* β′-MgAg, pressurized to 4 GPa: DFT-PBEsol lattice constant a 3.228 Å, density 6.526 g/cm³, mean distance to the nearest neighbour 2.795 Å, shortest distance from Mg to its first shell of neighbours 2.795 Å, longest distance from Mg to its first shell of neighbours 2.795 Å, change in volume -4.717 % [expt.: MgAg (beta', Pm-3m) at ambient pressure: density 6.05 g/cm³ (single crystal, 250 K); MgAg (Pm-3m) at ambient pressure: a = 3.23 Å (diffraction)]